First-principles data

According to r2SCAN, quasi-harmonic to first order, Ca4Al6O13 [I-43m] has an α$_{V}$/3 at 300 K (r2SCAN) of 1.5 10⁻⁶/K, an average linear thermal expansion coefficient from 300 to 1000 K calculated with r2SCAN of 3.1 10⁻⁶/K, a thermodynamic Gruneisen parameter γ$_{th}$ at T = 300 K from the r2SCAN meta-GGA of 0.23 and a r2SCAN thermal pressure coefficient at 300 K of 0.45 MPa/K.

According to HSE, Ag3Cu3P2S8 [P1] has a calculated E$_{g}$ (direct) of 2.50 eV. When Ag1.5Cu1.5PS4 (alloy, Pmn21) is measured, the band gap is 2.37 eV (diffuse reflectance).

At the DD-r2SCANH with spin-orbit coupling level, kesterite ZnAg$_{2}$GeS$_{4}$ [I$\bar{4}$, No. 82] shows a calculated band gap E$_{g}$ of 2.44 eV. In experiments on ZnAg2GeS4 (phase not stated), the band gap is 2.5 eV (powder).

According to a fit to the RPA's screening (on r2SCAN's bands), KIO$_{3}$ [R3c, No. 161] has a screening parameter μ of 1.30 Å⁻¹.